Simulation summary

1. CGeO4 in F-43m, cubic: SevenNet-l3i5+D3(BJ) (machine-learned potential) polycrystalline shear modulus in the Voigt-Reuss-Hill approximation 22.08 GPa, isotropic Young's modulus in the Voigt–Reuss–Hill (VRH) scheme 63.35 GPa, elastic stiffness c11 179.4 GPa, elastic stiffness c12 153.5 GPa, elastic stiffness c44 31.57 GPa, polycrystalline Poisson's ratio ν (Hill average) 0.435
2. Co in Fm-3m, cubic: GGA-PBEsol (remark: doubtful) elastic stiffness c12 194.0 GPa [measured: C12 160 GPa (298 K)]
3. Al2Ge2La in P-3m1, trigonal: GGA-PBE lattice parameter a 4.329 Å, cell length c 7.016 Å, ρ 4.931 g/cc, avg. NN distance r_NN 2.691 Å [measured: a = 4.297, c = 7.013 Å (powder, X-ray diffraction)]
4. K2La2O10Ti3 in I4/mmm, tetragonal: GGA-PBE average volume per atom 14 Å3/atom
5. HfNiO3 in R-3, rhombohedral: GGA-PBE (remark: without LO-TO splitting) ω_max(Γ) 636 1/cm
6. In3AlP3Sb in Amm2: DFT-LDA density of states N(E) averaged over approximately E_F ± 0.2 eV 0.444 states/eV per atom
7. Y4GaAlAs6 in P3m1: GGA-PBEsol average volume per atom 29 Å3/atom
8. Ag2AlCu2 in R3m, rhombohedral, +1.2% uniaxial strain along [0001]: GGA-PBE average volume per atom 15 Å3/atom